{"formula": "orthorhombic Mo2TaW2", "sg": "Fmm2", "case": "(010)-oriented surface, 9.1 Å film", "xc": "PET-OMAD-S (machine-learned potential)", "E_surf [J m⁻²]": 3.10}
{"formula": "monoclinic ordered W0.5Mo0.5SSe", "sg": "Cm", "xc": "PET-OMat-S+D3(BJ) (machine-learned potential)", "average volume per atom [Å³/atom]": 18.7}
{"formula": "trigonal Al2H8Mg", "sg": "P-3m1", "case": "atomically thin sheet, 1 layer", "xc": "LDA", "cleaving energy [J m⁻²]": 0.46}
{"formula": "hcp Ag", "xc": "PBE", "unit-cell parameter a [angstrom]": 2.931, "cell parameter along the c axis [angstrom]": 4.801, "mass density [g/cc]": 10.03, "mean NN distance [angstrom]": 2.931, "minimum interatomic distance [angstrom]": 2.931, "measured": "a = 2.93, c = 4.79 Å (diffraction); Ag (phase not stated): density 10.5 g/cm³ (293 K, cubic)"}